Computed values

BiSc3Te3 (space group P21/m); r²SCAN+rVV10; bulk elastic modulus: 46 GPa
CrP3O9 (space group Cc); r²SCAN+U; maximum longitudinal piezoelectric strain coefficient: 0.9 pC/N; e_33,max: 0.10 C/m²; highest e31,f of a substrate-clamped film: 0.10 C/m²; piezoelectric d coefficient for hydrostatic loading: 0.7 pC/N; maximum shear piezoelectric coefficient: 1.6 pC/N
GaZrHf2C (space group Cmcm, #63); r2SCAN; density: 10.22 g/cm3; E_hull (compound itself excluded from the hull): 3 meV atom⁻¹; cohesive energy E_c: 6.55 eV/atom; total density of states (TDOS) at E_F: 0.50 per eV per atom
Ag2ZnSiO4 (space group Pc); r2SCAN; volume per atom: 13.0 A^3/atom [lab value: volume = 12.98 Å³/atom (diffraction)]
In4Pt4Dy (space group P6_3/mmc, #194); r²SCAN, with independent particles; k_film(193 nm): 1.85; film RI at 193 nm: 1.59; film thickness required to reach an optical density of 3 at 193 nm: 58 nm
BeZnO2 (space group I-42d, #122); HSE06; calculated E_g (direct): 4.61 eV; density: 4.91 g/cm3; E_hull (compound itself excluded from the hull): 55 meV atom⁻¹
Zn3MgSc2 (space group P-3m1, #164), (10-10) face; r2SCAN; work function: 3.78 eV
VZr15O32 (space group P1, #1); r2SCAN; calculated band gap E_g: 1.13 eV
NaCsO2 (space group P6_3/mmc, #194); r²SCANh; static k value: 9.0
CdCu4Hf (space group F-43m, #216); r2SCAN; formation energy from the elements: -0.15 eV/atom
Ru6Al5As (space group Immm); r2SCAN; shear modulus G: 120 GPa; Young's modulus of elasticity: 307 GPa
Ga2Si2O7 (space group C2/c, #15); r2SCAN; density: 4.20 g/cm3; E_hull (compound itself excluded from the hull): 27 meV atom⁻¹; cohesive energy E_c: 5.71 eV/atom